First-principles data

CeNiP (P6₃/mmc) by r²SCAN → mean atomic volume 18 Å3/atom
RaMgGe (P4/nmm) by r²SCAN → mean atomic volume 30 Å3/atom
AuAlTe₂ (Cc) by r²SCAN+rVV10 → mean atomic volume 30 Å3/atom
Rb4Ge3B6O17 (Cc) by r²SCAN → mean atomic volume 14 Å3/atom; vs measured: volume = 13.53 Å³/atom (293 K, diffraction)
Ag₂HgCl₆ (P2₁/c) by r²SCAN+rVV10 → mean atomic volume 24 Å3/atom
La₅Zn₂Te (I4/mcm) by r²SCAN → mean atomic volume 31 Å3/atom
CsRbHg2Cl6 (C2/c) by r²SCAN+rVV10 → mean atomic volume 38 Å3/atom
C4H9N (P21/c) by r²SCAN+rVV10 → mean atomic volume 7 Å3/atom; vs measured: volume = 8.10 Å³/atom (170 K, diffraction)
Li2CaUTe4 (P2/m) by r²SCAN+rVV10 → mean atomic volume 29 Å3/atom
Ag₈GeTe₆ (P1) by r²SCAN+rVV10 → mean atomic volume 26 Å3/atom
C₆H₁₀HgO₂ (P2₁/c) by r²SCAN+rVV10 → mean atomic volume 9 Å3/atom; vs measured: volume = 10.07 Å³/atom (173 K, diffraction)
La₂Cu₃Zn₄Al (P4̄m2) by r²SCAN → mean atomic volume 19 Å3/atom
LaAg₂Zn₉ (R3̄m) by r²SCAN → mean atomic volume 16 Å3/atom
ordered Ti₂Sn₀.₅Ge₀.₅N (P6̄m2) by r²SCAN → mean atomic volume 14 Å3/atom
HfBe (Cmcm) by r²SCAN → mean atomic volume 16 Å3/atom
C₂₂H₃₂MnN₁₂O₁₀ (P1̄) by r²SCAN+rVV10 → mean atomic volume 9 Å3/atom
CaPdAuGa₂ (I4̄m2) by r²SCAN → mean atomic volume 20 Å3/atom
Mg₂Ru₅GeSi₂ (P4/mbm) by r²SCAN → mean atomic volume 14 Å3/atom
Sr₂Pt₆SiP (R3̄m) by r²SCAN → mean atomic volume 20 Å3/atom
MgAlF₅ (Immm) by r²SCAN → mean atomic volume 11 Å3/atom
Y₈IrS₃ (P6₃mc) by r²SCAN+rVV10 → mean atomic volume 27 Å3/atom
ScCoAs (Pnma) by r²SCAN → mean atomic volume 15 Å3/atom
Pd8SnBi2 (C2/m) by r²SCAN → mean atomic volume 17 Å3/atom
VMn₃Ni₁₂ (P4/mmm) by r²SCAN → mean atomic volume 11 Å3/atom